First-principles data

LDA run on BAlAsSb (space group R3m) (remark: without LO-TO splitting) finished: highest phonon wavenumber at q = 0 (without LO–TO splitting) = 612 cm^-1
PBEsol run on HgZn2O3 (space group R3) finished: formation energy per atom = -1.0 eV per atom
HSE06 run on scheelite-type AgTcO4 (space group I41/a), +3% uniaxial strain along [001], other dimensions held finished: calculated direct band gap = 3.093 eV
PBE run on WPI, two-dimensional (2D) nanosheet, +1.5% in-plane biaxial strain (remark: doubtful) finished: work function Φ = 3.2 eV
HSEsol run on Cs2TiF6 (space group P-3m1), with the lattice vectors of Tl2TiF6 finished: calculated direct band gap = 6.962 eV
PBE run on orthorhombic perovskite BaTiO3, biaxial ε_∥ = -4.5%, (010) plane finished: average volume per atom = 13 A^3/atom; vs experiment: unstrained BaTiO3 (Amm2): volume 12.87 Å³/atom (diffraction)
MACE-MPA-0 (machine-learned potential) run on Ca8ZnCuO10 (space group R-3m) (remark: without LO-TO splitting) finished: highest phonon wavenumber at q = 0 (without LO–TO splitting) = 518 cm^-1
r²SCAN+rVV10 run on HfTe2 (space group P-3m1), at 4 GPa finished: electronic DOS in a window of about ±0.2 eV centered on the Fermi energy = 0.227 states/eV per atom, ⟨v_F⟩ = 4.922 10⁵ m/s